First-principles data

compound & symmetry & system & experiment & theory & V/N [Å³/atom] \\
\hline
half-Heusler LiZnP & - & - & volume 16.08 Å³/atom (diffraction) & GGA-PBEsol & 15.2 \\
antifluorite Rb2S & Fm-3m & +1.5% uniaxial strain along [001] & unstrained Rb2S (Fm-3m): volume 37.31 Å³/atom (diffraction) & PW91 & 39.8 \\